Calculated properties

- Ba-Y-Ag-In compound BaYAgIn (Imm2, orthorhombic): PET-OMAD-S (machine-learned potential) mean atomic volume 29.2 Å^3/atom
- ordered BaMg0.25Cd0.75 (Im-3m, cubic): PET-OMat-S (machine-learned potential) mean atomic volume 39.6 Å^3/atom
- Co-Ni-Mn compound CoNiMn2 (P4/mmm, tetragonal): PET-OMat-S (machine-learned potential) mean atomic volume 12.1 Å^3/atom
- Ca2Pd6Ge3 (P-62m): r2SCAN mean atomic volume 18.4 Å^3/atom
- Ta4C2SbAs (P-6m2): r2SCAN mean atomic volume 15.0 Å^3/atom
- Cs-Rb-Pt-Bi compound CsRbPtBi2 (Cmcm, orthorhombic): r2SCAN mean atomic volume 39.6 Å^3/atom
- AlSiO3 (P-31m): r2SCAN mean atomic volume 10.7 Å^3/atom
- barium lead niobium oxide (BaPb2Nb2O8) (R3m, rhombohedral): MACE-MPA-0 (machine-learned potential) mean atomic volume 17.9 Å^3/atom
- Cu-Ru-Pt-Zn compound CuRu2PtZn (C2/c, monoclinic): r2SCAN mean atomic volume 13.6 Å^3/atom
- ordered BaSn0.25Si0.75Ge (P1, triclinic): PET-OMat-S (machine-learned potential) mean atomic volume 28.7 Å^3/atom
- Zr3C2N (P-3m1, trigonal): r2SCAN mean atomic volume 12.8 Å^3/atom
- NaBaBO3 (C2/m, monoclinic): SevenNet-l3i5 (machine-learned potential) mean atomic volume 14.1 Å^3/atom; vs measured: volume = 13.52 Å³/atom (296 K, diffraction)
- pseudo-scheelite CsO4I: r2SCAN mean atomic volume 21.2 Å^3/atom; vs measured: volume = 21.20 Å³/atom (diffraction)
- Sc4SbTe3 (Cmmm, orthorhombic): SevenNet-l3i5 (machine-learned potential) mean atomic volume 25.5 Å^3/atom
- CsRbPbCd2Se4 (Cm, monoclinic): HSE06 mean atomic volume 32.9 Å^3/atom
- strontium scandium arsenide (SrScAs) (P4/nmm, tetragonal): PET-OMAD-S (machine-learned potential) (remark: doubtful: it relaxed to a cell whose proportions differ from the given one's by over 8%) mean atomic volume 26.6 Å^3/atom
- calcium manganese iron carbide (Ca2MnFe3C4) (C2, monoclinic): PBEsol mean atomic volume 11.0 Å^3/atom
- ordered Hf1.5Zr1.5PAs (Cm, monoclinic): PBEsol mean atomic volume 19.3 Å^3/atom
- Cu-Sn compound Cu3Sn (Pm-3m, cubic): PBEsol mean atomic volume 13.8 Å^3/atom; vs measured: Cu3Sn (Cmcm): volume = 14.27 Å³/atom (293 K, diffraction)
- TiPtSi2 (Pmn21): r2SCAN mean atomic volume 14.4 Å^3/atom
- ordered Ba1.5Sr0.5IrO4 (Amm2, orthorhombic): PBEsol mean atomic volume 14.7 Å^3/atom
- indium antimonide (In3Sb2) (P-3m1, trigonal): PBEsol mean atomic volume 29.6 Å^3/atom
- Hf2ZrCo (Cmc21): SevenNet-l3i5 (machine-learned potential) mean atomic volume 19.5 Å^3/atom
- ordered ZrAuAl0.5Ga0.5 (P-4m2, tetragonal): MACE-MPA-0 (machine-learned potential) mean atomic volume 21.1 Å^3/atom